First-principles data

SnBe2GePAs3 [P1, no. 1] (P = 1.5 GPa) was studied in GLLB-SC, where its calculated smallest direct gap equals 1.433 eV.
Within revPBE0, cadmium diarsenide [Pna21, no. 33] is found to have a calculated smallest direct gap of 2.325 eV.
Within DFT-LDA, Na2SiSe3 [Cmc21, no. 36] (+0.5% (001) biaxial strain) is found to have a calculated smallest direct gap of 2.326 eV.
Within HSE06 hybrid DFT, ZnHg3S2Se2 [Cmm2, no. 35] is found to have a calculated smallest direct gap of 0.661 eV and a median optical transition energy E_med of 4.334 eV.
Within vdW-DF-cx, Hf3ZrO8 [I-42m] is found to have a calculated smallest direct gap of 4.372 eV.
Within HSE06 hybrid DFT, Tl2SeCl4Br2 [I4/mmm, no. 139] (-1.5% (001) biaxial strain) is found to have a calculated smallest direct gap of 3.200 eV, a hole effective mass m_h* harmonically averaged over directions of 3.228 mₑ, an E(ε) − E(0) of 1.191 meV atom⁻¹ and an average in-plane stress (σ_xx + σ_yy)/2 (tensile > 0) of -0.391 GPa.
Ga2Al2S5Se [C2, no. 5] (+1.5% (001) biaxial strain) was studied in Hartree-Fock, where its calculated smallest direct gap equals 8.621 eV.
Within HSE06+D3, PtSn2S3Se3 [P3m1, no. 156] (-1% strain applied along the [1-100] axis) is found to have a calculated smallest direct gap of 1.948 eV, an E(ε) − E(0) of 0.960 meV atom⁻¹ and an applied uniaxial stress (σ > 0 for tension) of -1.298 GPa.
C4F6 [R-3m, no. 166] (+3% equibiaxial strain in (0001), other strain components zero) was studied in rVV10, where its calculated smallest direct gap equals 5.873 eV.
Ge2CdO2I2 [C2/m, no. 12] was studied in HSE06 hybrid DFT, where its calculated smallest direct gap equals 2.900 eV.
Within DFT-LDA, C16H8N2 [P-1, no. 2] is found to have a calculated smallest direct gap of 1.454 eV.
Ca6LiNa2N3Se3 [C2/m, no. 12] (+3% equibiaxial strain in (100), other strain components zero) was studied in DFT-LDA, where its calculated smallest direct gap equals 0.696 eV.
ZrBaN2 [R-3m, no. 166] was studied in HISS (remark: doubtful), where its calculated smallest direct gap equals 1.194 eV. In the lab, ZrBaN2 (P4/nmm) shows a smallest direct gap of 1.99 eV (298 K, diffuse reflectance).
TiPbAs2O8 [C2/m, no. 12] (+4.5% (010) biaxial strain) was studied in HSE06 hybrid DFT, where its calculated smallest direct gap equals 4.295 eV, its E(ε) − E(0) equals 15.59 meV atom⁻¹ and its average in-plane stress (σ_xx + σ_yy)/2 (tensile > 0) equals 4.014 GPa.
CdZrF6 [P-31c] (-0.5% biaxial strain in the (0001) plane) was studied in CAM-B3LYP, where its calculated smallest direct gap equals 11.36 eV.
wurtzite cadmium selenide (sheared by +2.25% between the [11-20] and [0001] axes) was studied in HSE06 hybrid DFT, where its calculated smallest direct gap equals 1.503 eV, its hole effective mass m_h* harmonically averaged over directions equals 0.301 mₑ, its E(ε) − E(0) equals 0.641 meV atom⁻¹ and its shear stress τ equals 0.315 GPa. Measurements on unstrained CdSe (P63mc) find a hole mass of 0.6 m_e. Measurements on unstrained CdSe (hexagonal, P63mc) find a band gap of 1.8 eV.
InTlP2S6 [P21, no. 4] was studied in HSE06 hybrid DFT, where its calculated smallest direct gap equals 2.917 eV.
Within r²SCAN+rVV10, tritin tetroxide [P21/c, no. 14] (+1.5% (100) biaxial strain) is found to have a calculated smallest direct gap of 2.507 eV.
Within GW (G0W0 from PBEsol), As7PS12 [Pm] (on the lattice of Sb7PS12) is found to have a calculated smallest direct gap of 1.315 eV.
MgBaS2 [Pmmn, no. 59] was studied in LDA (VWN), where its calculated smallest direct gap equals 2.134 eV.
Within DD-r²SCANH, C10H6O2 [P-1] is found to have a calculated smallest direct gap of 4.982 eV.
Within DD-r²SCANH, NbRb3O4 [I-42m, no. 121] (+1.5% (100) biaxial strain) is found to have a calculated smallest direct gap of 6.764 eV.
Within DFT (PBEsol), ZnCdS2 [P-4m2, no. 115] (+0.8% (110) biaxial strain) is found to have a calculated smallest direct gap of 1.311 eV.
Within DFT (PBEsol), TiPbZnMgO6 [R3, no. 146] is found to have a calculated smallest direct gap of 1.858 eV.
Au2CaSe4 [I41/a, no. 88] (P = 1 GPa) was studied in BLYP (remark: doubtful: the gap is so narrow that the bands may be crossed or inverted), where its calculated smallest direct gap equals 0.047 eV.
Within mBJ, potassium hexafluorotantalate [P42/mcm, no. 132] is found to have a calculated smallest direct gap of 8.229 eV.
Within r²SCAN+rVV10, C6H6N2O2Se [P-1, no. 2] is found to have a calculated smallest direct gap of 2.737 eV.
SiSSe [P2, no. 3] (lattice fixed to that of GeSSe) was studied in DFT-LDA, where its calculated smallest direct gap equals 0.404 eV.
HfTl2Cl4Br2 [C2/m, no. 12] was studied in HSE06 hybrid DFT, where its calculated smallest direct gap equals 4.794 eV and its hole effective mass m_h* harmonically averaged over directions equals 1.484 mₑ.
Within DFT (PBEsol), Zn4Mg3STe6 [R3m, no. 160] is found to have a calculated smallest direct gap of 1.292 eV.
Within r²SCAN0, Pb2CaSrSe4 [Imma, no. 74] is found to have a calculated smallest direct gap of 3.397 eV.
Ti2GeSiO8 [I-4, no. 82] (lattice fixed to that of Zr2GeSiO8) was studied in r2SCAN meta-GGA, where its calculated smallest direct gap equals 2.730 eV.